Q: What does PET-OMAD-S (machine-learned potential) give for BeCd2ZnTe4 (space group R3m) (+1% biaxial strain in the (0001) plane)?
A: The lowest optical phonon at the zone centre (negative if imaginary) is 27.91 cm⁻¹.

Task: estimate the PET-MAD-S 1.6 (machine-learned potential) result for tetragonal Ba2SrSc (space group P4mm) (remark: without LO-TO splitting).
Answer: highest zone-center phonon frequency 145 cm⁻¹

Task: estimate the DFT (LDA) result for orthorhombic Mg2HgZnTe2Se2 (space group Pmm2) (remark: doubtful).
Answer: static dielectric constant 11

Q: What does DFT-HSE06 give for orthorhombic AgZrZnSn (space group Pmmm)?
A: The density of states within about 0.2 eV of the Fermi level is 0.266 states/eV per atom and the mean Fermi velocity is 8.001 10⁵ m/s.

Task: estimate the DFT-r2SCAN result for In3Ga2AsSb4 (space group R3m).
Answer: formation energy -0.2 eV per atom

When MgMoO4 (C2/m) at ambient pressure is measured, the refractive index is 1.83 (powder, at 589 nm, middle principal value, grain immersion in white light).
Task: estimate the DFT-PBEsol result for wolframite-type MgMoO4 (space group P2/c) (at 6 GPa).
Answer: lowest optical phonon at the zone centre (negative if imaginary) 124.0 cm⁻¹, mean electronic relative permittivity 4.947 and long-wavelength refractive index (mean over directions) 2.224

Task: estimate the WC result for cubic BaCaAuSb (space group F-43m).
Answer: hole mass (harmonic mean over directions) 0.215 m_e, shear modulus (Hill average) 14.37 GPa, Young's modulus (Hill average) 38.79 GPa, elastic constant C11 80.26 GPa and elastic constant C12 24.33 GPa

Q: What does DFT (LDA) give for MgPb4S4Se (space group C2/m)?
A: The mean electron effective mass is 0.20 electron masses.

Task: estimate the AM05 result for monoclinic Cu2GeSTeSe (space group P2_1) (same cell size and shape as Cu2SnSTeSe) (remark: doubtful: the gap is so narrow that the bands may be crossed or inverted).
Answer: theoretical band gap 0.1 eV

Task: estimate the DFT-PBEsol result for tetragonal AuCuIn2Te4 (space group I-42m) (remark: without LO-TO splitting).
Answer: highest zone-center phonon frequency 175 cm⁻¹

Q: What does DFT-PBEsol give for tetragonal CdSn3Se4 (space group P4/mmm)?
A: The density of states within about 0.2 eV of the Fermi level is 0.122 states/eV per atom.

Task: estimate the BEEF-vdW result for rhombohedral PbSn4Te5 (space group R-3m).
Answer: volume 35 Å³ per atom